Simulation summary

Formula  Symmetry  Functional  Volume per atom [Å³/atom]  measured
CaZr₄Zn₅  #123  r²SCAN  19.3  -
SrY₃Ru  #194  r²SCAN  32.8  -
Au₆AlBi  #123  r²SCAN  20.1  -
FeSe  #13  r2SCAN+rVV10  21.0  FeSe (P4/nmm): volume 19.68 Å³/atom (293 K, diffraction)
Tl₃PaSn₂S₆  #12  r2SCAN+rVV10  26.8  -
CrNpF₆  #12  r2SCAN+U  16.4  -
SrSc4Al5  P4/mmm  r²SCAN  21.1  -
K₂SbF₅  #14  r²SCAN  17.2  volume 17.11 Å³/atom (diffraction)
Mg₈Zn₂Sn  #12  r²SCAN  20.9  -
KGaAsH  #156  r²SCAN  21.2  -
C₁₃H₂₂O₄  #2  r2SCAN+rVV10  7.9  -
Ag2FeSn3Se8  R-3m  r²SCAN  25.2  -
Cu₃GeO₄  #31  r2SCAN+U  11.6  -
ErPaV₂O₈  #82  r²SCAN  11.7  -
Pr₃GdAl₄O₁₂  #155  r²SCAN  10.6  -
Mn₄N₃  #139  r²SCAN  10.1  -